WNbO$_{4}$ (space group I$\bar{4}$m2, no. 119)
functional: BLYP
theoretical band gap E$_{g}$: 0.00 eV

Cd3MnTe4 (space group Pmm2), +4.5% biaxial strain in the (001) plane
functional: PBEsol
theoretical band gap E$_{g}$: 0.63 eV

simple cubic Sb, under 1 GPa
functional: PBEsol
theoretical band gap E$_{g}$: 0.00 eV
measured: Sb (amorphous) at ambient pressure: band gap 0.1 eV

K5Cl4I (space group R-3m), at 1 GPa
functional: HSE06
theoretical band gap E$_{g}$: 4.83 eV

Zn$_{2}$NiLa (space group Cmmm, no. 65), uniaxially strained by +3.6% along [010], zero transverse strain
functional: PBE
theoretical band gap E$_{g}$: 0.00 eV

WC2SiO8 (space group Pm)
functional: r2SCAN
remark: doubtful: a missing or small moment may come from starting with too little spin, or none
theoretical band gap E$_{g}$: 0.00 eV

LuLaO$_{3}$ (space group P3m1, no. 156), +1.6% isotropic strain within the (0001) plane
functional: MS2
theoretical band gap E$_{g}$: 4.22 eV
measured: LuLaO3 (Pnma): optical gap 5.6 eV (at an unstated temperature, on a single crystal)

Al$_{3}$P$_{2}$As (space group P3m1, no. 156), (10$\bar{1}$0) biaxial strain, ε$_{∥}$ = +2.25%, ε$_{⊥}$ = 0
functional: GW (G₀W₀@LDA)
theoretical band gap E$_{g}$: 1.74 eV

Ni$_{2}$PtFe$_{9}$ (space group P4/mmm, no. 123)
functional: WC
theoretical band gap E$_{g}$: 0.00 eV

SbNb2BiO10 (space group Pm)
functional: PBEsol
theoretical band gap E$_{g}$: 0.00 eV

HfWSi$_{2}$O$_{8}$ (space group Imm2, no. 44)
functional: r2SCAN
theoretical band gap E$_{g}$: 0.64 eV

HfGeSi$_{4}$N$_{8}$ (space group I$\bar{4}$, no. 82), ε_[001] = +1%, uniaxial
functional: HSE06@PBE
theoretical band gap E$_{g}$: 3.91 eV